Calculated properties

[PBE+D3(BJ)] monoclinic PtTe₄V (space group C2/m): theoretical density = 8.529 g/cm^3, mean nearest-neighbour distance = 2.694 Å, unit cell dimension a = 13.05 Å, length of lattice vector b = 3.809 Å, cell parameter along the c axis = 6.864 Å, angle β between the conventional lattice vectors a and c = 120.3 degrees
[r2SCAN+SOC] monoclinic N₅Nb₂Ta₂Ti (space group C2/m), +2% (010) biaxial strain: mean density of states in a window of roughly ±0.2 eV centred on EF = 0.342 states/eV per atom
[HSE06@PBE] Cl₃Ga₄N₃, sheet, ε = +2% along the shortest lattice translation, zero transverse strain (remark: doubtful): electron affinity = 3.97 eV
[EAM (force field)] tetragonal CoPdPt (space group I4mm): lowest Γ-point phonon frequency excluding acoustic modes (imaginary reported as negative) = 108.6 cm^-1
[rVV10] trigonal yttrium monobromide (YBr) (space group P-3m1), at the lattice parameters of YI: mean density of states in a window of roughly ±0.2 eV centred on EF = 1.563 states/eV per atom, avg. Fermi velocity vF = 1.728 10⁵ m/s, elastic constant C11 = 28.65 GPa, elastic constant C12 = 15.39 GPa, elastic constant C13 = -2.61 GPa, elastic constant C33 = -3.91 GPa
[r2SCAN+rVV10] ZrSnSe3Te (space group P3m1) (remark: doubtful: it includes the strain energy of another functional's geometry): enthalpy of formation = -0.88 eV/atom
[GFN1-xTB (tight binding)] CuPt-ordered AsGa₂P: lowest Γ-point phonon frequency excluding acoustic modes (imaginary reported as negative) = 58.80 cm^-1
[r2SCAN] trigonal AlBP₂ (space group P3m1): mean density of states in a window of roughly ±0.4 eV centred on EF = 0.281 states/eV per atom
[GFN1-xTB (tight binding)] trigonal GaInP₂ (space group P3m1) (remark: without LO-TO splitting): highest phonon wavenumber at q = 0 (without LO–TO splitting) = 370 cm^-1 [experimental value: GaInP2 (alloy, F-43m): highest zone-centre phonon = 372 cm⁻¹ (infrared transmission)]
[PBEsol] RePtSb (space group F-43m), on the lattice of MnPtSb: magnetization M = 0.45 μ_B/atom
[Tersoff (force field)] monoclinic GeSi₂ (space group C2/m), +3.6% uniaxial deformation along [100], cell otherwise fixed (remark: without LO-TO splitting): highest phonon wavenumber at q = 0 (without LO–TO splitting) = 496 cm^-1
[PBEsol] tetragonal Co₂KO₆Y (space group P4/mmm): atomic volume = 10.4 Å³/atom
[MACE-MPA-0 (machine-learned potential)] orthorhombic O₅SnW (space group Pmm2), under 8 GPa: atomic volume = 13.9 Å³/atom
[PBE] tetragonal AlB₃N₄ (space group P-4m2), -1.5% (110) biaxial strain: effective mass of electrons = 0.47 mₑ
[PBEsol] tetragonal AlLaSe₃ (space group I-4m2): enthalpy of formation = -1.26 eV/atom
[PET-OMat-S (machine-learned potential)] monoclinic Co₃FeNi (space group Cm): bulk modulus K = 170 GPa
[LDA] trigonal AlB₂GaN₄ (space group P3m1): enthalpy of formation = -1.07 eV/atom
[PBEsol] cubic nickel (Ni) (space group Fm-3m), +1.5% (111) biaxial strain, out-of-plane dimension fixed: mean density of states in a window of roughly ±0.2 eV centred on EF = 1.709 states/eV per atom, avg. Fermi velocity vF = 2.783 10⁵ m/s, spin polarization near EF = -79.77 %, maximum local spin moment = 0.629 Bohr magnetons, strain energy per atom = 7.236 meV per atom, direction-averaged in-plane stress σip (positive for tension) = 7.435 GPa [experimental value: unstrained Ni (Fm-3m): ordered moment = 0.6 μB (for Ni, reduced to saturation at 0 K)]
[PET-OMat-S (machine-learned potential)] rhombohedral PbSeTeZn (space group R3m): elastic constant C11 = 0.50 GPa, elastic constant C12 = 68.95 GPa, elastic constant C13 = 0.16 GPa, elastic constant C33 = 17.54 GPa, elastic constant C44 = -49.10 GPa
[PBEsol] trigonal SSeZn₂ (space group P3m1), +2% (0001) biaxial strain: atomic volume = 21.4 Å³/atom
[WC] stannite-type CZTSe, under 8 GPa: atomic volume = 21.2 Å³/atom [experimental value: Cu2ZnSnSe4 (I-42m) at ambient pressure: volume = 22.93 Å³/atom (diffraction)]
[PBE] rhombohedral Hf₂O₁₀Zr₃ (space group R-3m), uniaxially strained by -1% along [0001]: average transverse strain = 0.384 %
[PBE] orthorhombic titanium orthosilicate (TiSiO₄) (space group Cmmm), +2% (001) biaxial strain: strain energy per atom = 8.376 meV per atom, direction-averaged in-plane stress σip (positive for tension) = 7.228 GPa
[GW (G₀W₀@PBE)] cubic Mg₃O₄Zn (space group Pm-3m), -1% (001) biaxial strain: theoretical bandgap energy = 4.25 eV